{"formula": "rhombohedral Cl12 K1 Na1 Tc2", "sg": "R-3m, #166", "xc": "r²SCAN", "formation energy per atom [eV/atom]": -1.0}
{"formula": "hexagonal P1 Pb3 Zr5", "sg": "P63/mcm, #193", "xc": "r²SCAN", "density of states within about 0.4 eV of the Fermi energy [states/eV per atom]": 0.517}
{"formula": "Mg2SiGeO6", "sg": "Cm", "xc": "MACE-MPA-0 (machine-learned potential)", "remark": "doubtful: it relaxed to a cell whose proportions differ from the given one's by over 8%", "K0 [GPa]": 69}
{"formula": "orthorhombic As2 Ga1 In3 N2", "sg": "Amm2, #38", "case": "silicon dopant on a gallium site, 1/4 substitution", "xc": "r2SCAN+SOC", "density of states within about 0.4 eV of the Fermi energy [states/eV per atom]": 0.096}
{"formula": "monoclinic Cu1 Rb1 Te3 (001) surface", "sg": "C2/c, #15", "case": "slab thickness = 7.7 Å", "xc": "r2SCAN+SOC", "surface energy σ [J m-2]": 0.2}
{"formula": "TiCoAl", "sg": "Cmcm", "case": "(001) surface, 6.0 Å film", "xc": "SevenNet-0 (machine-learned potential)", "surface energy σ [J m-2]": 1.9}
{"formula": "TaCoNiSi3", "sg": "R3m", "case": "(11-20) surface, 5.8 Å film", "xc": "SOGGA", "density of states within about 0.2 eV of the Fermi energy [states/eV per atom]": 0.445}
{"formula": "Cs2KNiF6", "sg": "Fm-3m", "case": "(110) surface, 12.5 Å film", "xc": "PBEsol", "maximum local spin moment [μB]": 0.893}
{"formula": "hexagonal Ge2 La3 Pd1 Sn3 (10-10) surface", "sg": "P-62m, #189", "case": "slab thickness = 6.6 Å", "xc": "r²SCAN", "surface energy σ [J m-2]": 0.7}
{"formula": "Ac2O3", "sg": "P-3m1", "case": "neutral Ac vacancy, 30-atom cell", "xc": "r²SCAN", "average outward breathing displacement of the defect's nearest neighbours [Å]": 0.377, "maximum displacement of a host atom from its unrelaxed position [Å]": 0.927}
{"formula": "triclinic iridium ditelluride (001) surface", "sg": "P-1, #2", "case": "slab thickness = 8.5 Å", "measured": "IrTe2 (P-3m1): work function 5.3 eV (single crystal, (001) face, 298 K, photoemission secondary-electron edge)", "xc": "HSE06", "work function Φ [eV]": 5.1}
{"formula": "monoclinic B1 K2 Li1 O3", "sg": "C2, #5", "case": "neutral oxygen vacancy (site 2 of 3), supercell of 28 atoms", "xc": "HSE06", "calculated maximum gap around the Fermi energy [eV]": 3.025, "calculated ε(lowest unoccupied) − ε(highest occupied) [eV]": 3.025}
{"formula": "trigonal Al1 La3 Pd6 Zn2 (10-10) surface", "sg": "P-3m1, #164", "case": "slab thickness = 4.9 Å", "xc": "HSE06", "remark": "doubtful: it includes the strain energy of another functional's geometry", "surface energy σ [J m-2]": 1.0}
{"formula": "monoclinic Cd5 S3 Se3 Zn1", "sg": "Pm, #6", "xc": "PET-MAD-S 1.6 (machine-learned potential)", "Debye temperature from elastic constants [K]": 208.2}
{"formula": "tetragonal Ir3 Sc2 Y1 (110) surface", "sg": "P4/mmm, #123", "case": "slab thickness = 6.8 Å", "xc": "HSE06", "work function Φ [eV]": 4.1}
{"formula": "monoclinic Ge2 Ni1 Si2 Ti3", "sg": "Pm, #6", "case": "silver dopant on a nickel site, 1/4 substitution", "xc": "HSE06", "density of states within about 0.4 eV of the Fermi energy [states/eV per atom]": 0.366}
{"formula": "tetragonal Ge2 Mn1 Sc2", "sg": "P4/mbm, #127", "xc": "r2SCAN+rVV10", "remark": "not the ground state", "density of states within about 0.4 eV of the Fermi energy [states/eV per atom]": 0.552, "degree of spin polarisation around EF [%]": -14.36, "maximum local spin moment [μB]": 3.888}
{"formula": "monoclinic Cd1 S2 Te2 Zn3", "sg": "Pm, #6", "case": "neutral sulfur vacancy (next to 2 Cd and 2 Zn), supercell of 32 atoms", "xc": "HSE06", "calculated maximum gap around the Fermi energy [eV]": 1.524, "calculated ε(lowest unoccupied) − ε(highest occupied) [eV]": 1.524}
{"formula": "trigonal As3 B1 In2", "sg": "P3m1, #156", "xc": "HISS", "calculated ε(lowest unoccupied) − ε(highest occupied) [eV]": 0.025}
{"formula": "cubic Co11 Pb1 Si4", "sg": "Pm-3m, #221", "xc": "PBEsol", "cell volume per atom [Å³ per atom]": 11}
{"formula": "Hf1 S2 Se4 Sn2", "case": "neutral selenium vacancy (next to 2 Hf and 1 Sn) in a sheet, supercell of 27 atoms", "xc": "HSE06", "remark": "doubtful", "CBM depth below vacuum [eV]": 5.2}
{"formula": "orthorhombic H3 Na1 O2", "sg": "Pbca, #61", "case": "neutral sodium vacancy, supercell of 48 atoms", "xc": "rVV10", "total spin magnetic moment of the cell [μB]": 0.999}
{"formula": "tetragonal Bi1 Br1 Ca4 Te2 (100) surface", "sg": "I4/mmm, #139", "case": "slab thickness = 9.4 Å", "xc": "HSE06", "calculated direct band gap [eV]": 1.885}
{"formula": "monoclinic HfS3 (hafnium trisulfide)", "sg": "P21/m, #11", "case": "cobalt dopant on a sulfur site (site 1 of 3), 1/24 substitution", "xc": "r2SCAN+D3(BJ)", "substitutional energy [eV]": 1.8}